Computed values

| Crystal | Space group | System | Theory | Remark | Result | measured |
|---|---|---|---|---|---|---|
| MgCa₂Ba | P4mm | - | WC | - | mean density of states in a window of roughly ±0.4 eV centred on EF 1.164 states/eV per atom | - |
| NbMoIr2Co4 | C2 | 2 + 2 superlattice | DFT-r2SCAN | - | magnetic moment per atom 0.40 Bohr magnetons per atom | - |
| ZrSeHI | - | isolated sheet, two layers, turned 180°, Se over H | rev-vdW-DF2 | doubtful | IP 3.25 eV | - |
| PtIrCaSiGe | P2₁/m | 2 + 2 superlattice | r2SCAN+SOC | doubtful: it includes the strain energy of another functional's geometry | ΔHf -0.90 eV per atom | - |
| TiHoGe | P4/nmm | - | DFT-r2SCAN | - | mean density of states in a window of roughly ±0.4 eV centred on EF 1.109 states/eV per atom; spin polarization near the Fermi level -36.44 %; largest atomic spin magnetic moment 4.093 Bohr magnetons | ordered moment = 10 μB (for Ho, 2 K, neutron powder diffraction) |
| ZnPdPtSc | I4̄m2 | - | DFT (LDA) | doubtful: it includes the strain energy of another functional's geometry | ΔHf -0.90 eV per atom | - |
| Cr2Co2SiGe | P-6m2 | 1 + 1 superlattice | WC | - | magnetic moment per atom 0.64 Bohr magnetons per atom | - |
| ST12 silicon | - | - | SevenNet-0 (machine-learned potential) | - | volume 18.5 Å³/atom | Si (Fd-3m): volume = 20.02 Å³/atom (diffraction) |